Computed values

[r2SCAN+rVV10] AuPbBi in I4mm: E_f = 0.03 eV/atom
[DD-r2SCANH with spin-orbit coupling] CsBe2(BO3)F2 in No. 155: theoretical energy gap = 10.62 eV [experiment: optical gap = 8.23 eV (UV absorption edge)]
[HSE06] Li2CuAs in No. 216: theoretical Eg^dir = 1.45 eV
[r2SCAN+rVV10] Tl2WO4 in P-3m1: volumetric mass density = 8.11 g/cm^3, E_coh = 5.25 eV/atom [experiment: Tl2WO4 (hexagonal): density = 7.854 g/cm³]
[a learned potential, quasi-harmonic to first order, on a structure that the potential relaxed and DFT didn't] Lu3Pd3Sb2As in No. 189: MLIP-predicted c-axis CTE at room temperature = 12.8 ppm/°C
[LDA] rock-salt HfN in No. 225, compare: structure: DFT-LDA atomic volume = 11.15 Å3/atom, LDA formation energy = -2.106 eV/atom [experiment: volume = 11.53 Å³/atom (diffraction), formation enthalpy = -88.2 kcal/mol (B1, 298 K)]
[HSE06] Hg2P2Se6 in P-1: theoretical energy gap = 1.63 eV
[rev-vdW-DF2] cotunnite-type SnCl2: total magnetic moment per atom = 0.00 μB per atom